Calculated properties

When bulk SiO2 (P42/mnm) is measured, the optical gap is 8.75 eV (single crystal, 290 K, optical absorption threshold). When the (100) rutile-type silica surface (4.2 Å thick layer) is calculated with DFT-LDA, the calculated band gap is 4.72 eV. We ran HSE on a neutral indium-site vacancy (V_In) (site 4 of 4) in In₇P₃As₄ (Imm2) (periodic cell with 28 atoms) and found that its calculated widest gap near the Fermi level is 0.394 eV and its calculated gap between filled and empty levels is 0.000 eV. Experiment gives La2O3 (C-form, Ia-3) an optical gap of 5.6 eV (film, onset of strong absorption, UV absorption edge). We ran r²SCAN on a lead-for-lanthanum substitution (Pb_La) (site 1 of 2) in bixbyite lanthanum oxide (1 of 16 replaced) and found that its calculated widest gap near the Fermi level is 2.573 eV and its calculated gap between filled and empty levels is 0.364 eV. When the (112̄0) KMnSbI₆ surface (P312) (11.3 Å thick layer) is calculated with HISS, the net moment is 0.56 μB/atom. We ran PBEsol+D3(BJ) on the (112̄0) CsPbTlBr₆ surface (P312) (11.3 Å thick layer) (remark: doubtful: it includes the strain energy of another functional's geometry) and found that its surface energy is 0.22 J/m2. We ran SevenNet-0 (machine-learned potential) on a silicon-for-germanium substitution (Si_Ge) in Hf₃Ti₂Ge₃ (P6₃/mcm) (1 of 12 replaced) and found that its substitution energy is -0.19 eV. When a fluorine-for-oxygen substitution (F_O) (site 3 of 4) in Li₂CrO₄ (lithium chromate) (R3̄) (1 of 24 replaced) is calculated with MS0, the net spin moment of the cell is 0.999 μB and the largest spin moment on one atom is 0.888 μB. We ran EAM (force field) on Cu8TiPt2 (Cm) and found that its transverse speed of sound in a polycrystal is 1.885 km/s and its elastic Debye temperature is 273.9 K. When the (010) Ba₂CoB₂O₆ surface (C2/m) (7.9 Å thick layer) is calculated with r2SCAN+rVV10 (remark: not the ground state), the calculated band gap is 1.47 eV. When Ba6Se4S (C2/m) is calculated with SOGGA11, the energy of formation is -1.77 eV/atom. When the (101) surface of AuAgIn4 (P4/mmm) (15.1 Å film) is calculated with GGA-PBEsol, the density of states within about 0.2 eV of the Fermi level is 0.425 states/eV per atom. When NiAg₃Cu₂Al₈ (Pm) is calculated with GGA-PBEsol, the density is 5.809 g/cm³, the mean distance to the nearest neighbour is 2.585 Å, the lattice constant c is 14.75 Å, the β of the conventional cell is 96.78 °, the mean distance from Ag to its 12 nearest neighbours is 2.799 Å and the mean distance from Ni to its 12 nearest neighbours is 2.708 Å.